First-principles data

## FeP4Ru (#10)
HSE06 hybrid DFT results
calculated maximum bandgap in the neighbourhood of the Fermi energy: 1.167 eV
calculated E_gap (HOMO-LUMO): 1.167 eV

## CdHgMgS3 (#8), neutral Cd-on-Mg antisite (site 2 of 2), 24-atom supercell, referenced to the pure elements
HSE06 hybrid DFT results
remark: doubtful: it includes the strain energy of another functional's geometry
defect formation energy: 1.6 eV

## Y2Fe2In (P2/m)
r2SCAN+rVV10 results
density of states within about 0.4 eV of the Fermi energy: 0.807 states/eV per atom

## CsNaPo (#129)
TASK results
effective mass of electrons: 0.27 mₑ

## GeO4Si (010) surface (#65), film 6.1 angstroms in thickness
DFT (PBEsol) results
E_vac − E_VBM: 8.0 eV

## Pb5S5SnTe (#156), substitutional Ag impurity at the Sn site, site fraction 1/4
SOGGA results
calculated E_gap (HOMO-LUMO): 0.000 eV

## Al8C3N4 (#166), substitutional Sn impurity at the Al site (next to 1 C and 3 N), site fraction 1/24
DFT (PBEsol) results
remark: doubtful
ΔE_sub: 2.7 eV

## MgLaRh4 (F-43m), neutral Rh-on-Mg antisite, 24-atom cell, from the pure elements
HSE06 hybrid DFT results
remark: doubtful: it includes the strain energy of another functional's geometry
defect formation energy: 2.1 eV

## AuPd8Sn2 (001) surface (#71), film 12.0 angstroms in thickness
r2SCAN meta-GGA results
vacuum work function: 4.8 eV

## La13Zn2 (#2), neutral La vacancy (site 1 of 7), supercell size: 30 atoms, chemical potential limit: La-rich
DFT (PBEsol) results
defect formation energy: 1.5 eV

## ZrIrIn5 (P4/mmm), neutral In vacancy (12-fold site), 28-atom cell
r2SCAN meta-GGA results
average outward displacement of the defect's nearest neighbors: -0.065 Å
maximum host-atom displacement: 0.153 Å

## Cs3CuRb2Sb2 (10-10) surface (#166), film 9.0 angstroms in thickness
HISS results
CBM depth below vacuum: 1.4 eV

## C2TaW, (11-20) film, approx. thickness 7 Å, Mo instead of the outermost Ta
r2SCAN meta-GGA results
density of states within about 0.2 eV of the Fermi energy: 0.544 states/eV per atom

## GeHgSe (110) surface (#31), film 6.6 angstroms in thickness
r2SCAN meta-GGA results
CBM depth below vacuum: 4.0 eV

## Al3Mg3RhSi2 (#189)
r2SCAN meta-GGA results
remark: doubtful
density of states within about 0.2 eV of the Fermi energy: 0.363 states/eV per atom

## K2LiBO3 (P1), P substituting for O (site 3 of 3), 1 in 18
HSE06 hybrid DFT results
calculated maximum bandgap in the neighbourhood of the Fermi energy: 2.129 eV
calculated E_gap (HOMO-LUMO): 2.126 eV
total spin magnetic moment of the cell: 1 Bohr magnetons
largest single-site spin moment (m_max): 0.291 Bohr magnetons

## Cs4RuO4 (I4/m), (100) surface, 8.5 Å film
DFT (PBEsol) results
remark: not the ground state
net spin moment: 0.2 μ_B/atom

## Cs3K2AuAs2, (11-20) film, about 9 Å thick (on the ordered crystal's own axes), with In for the outermost Au
DFT-LDA results
vacuum work function: 2.7 eV

## SrTe (P63/mmc), (10-10) surface, 15.9 Å film
DFT (PBEsol) results
CBM depth below vacuum: 3.5 eV
experiment: SrTe (Fm-3m): electron affinity = 2.4 eV (temperature dependence of conductivity and thermionic emission)

## In3N4Sc (#160)
M08-SO results
calculated maximum bandgap in the neighbourhood of the Fermi energy: 3.443 eV
calculated E_gap (HOMO-LUMO): 3.443 eV

## Ag8Al3 (100) surface (#12), film 8.8 angstroms in thickness
r2SCAN meta-GGA results
density of states within about 0.2 eV of the Fermi energy: 0.315 states/eV per atom

## Al3As2In3Sb4 (#8), neutral Al vacancy (next to 1 As and 3 Sb), 36-atom supercell, referenced to the pure elements
r2SCAN meta-GGA results
remark: doubtful
defect formation energy: 1.9 eV

## GeHf2Sb (#160), substitutional Pb impurity at the Sb site, site fraction 1/13
HSE06 hybrid DFT results
ΔE_sub: 1.7 eV

## CuAu-ordered CuInS2 (P-4m2), Sb substituting for In, 1 in 8
HSE06 hybrid DFT results
remark: doubtful: it includes the strain energy of another functional's geometry
ΔE_sub: 2.4 eV

## BaCaAu2 (P4/mmm)
AM05 results
remark: doubtful: it includes the strain energy of another functional's geometry
heat of formation: -0.7 eV per atom

## CoAlCl6, Zn substituting for Co in a sheet, 1 in 4
r2SCAN meta-GGA results
vacuum work function: 7.8 eV

## Ge6Mn6Zr (#191), substitutional Ga impurity at the Ge site (site 2 of 3), Ga doping level: 16.7%
r2SCAN meta-GGA results
density of states within about 0.4 eV of the Fermi energy: 0.407 states/eV per atom
spin polarization near EF: -3.84 %
total spin magnetic moment of the cell: 12.46 Bohr magnetons
largest single-site spin moment (m_max): 2.353 Bohr magnetons

## cubic perovskite SrFeO3 (Pm-3m)
DFT (PBEsol) results
density of states within about 0.4 eV of the Fermi energy: 0.243 states/eV per atom
spin polarization near EF: -34.64 %
largest single-site spin moment (m_max): 2.658 Bohr magnetons
experiment: ordered moment = 2.7 μB (cubic perovskite, for Fe, 77 K, stoichiometric, helical order)

## C2HfTa (100) surface (#129), film 8.0 angstroms in thickness
r2SCAN meta-GGA results
density of states within about 0.2 eV of the Fermi energy: 0.287 states/eV per atom

## Ag2F5 (100) surface (#15), film 13.5 angstroms in thickness
HSE06 hybrid DFT results
calculated band gap: 0.0 eV

## S4Se2Sn2Ta (#1), neutral Sn vacancy (next to 3 S and 3 Se), 36-atom supercell, referenced to the pure elements
PET-OMAD-S (machine-learned potential) results
remark: doubtful: it includes the strain energy of another functional's geometry
defect formation energy: 2.7 eV

## La2P4PtRh3 (#21)
r2SCAN meta-GGA results
density of states within about 0.4 eV of the Fermi energy: 0.503 states/eV per atom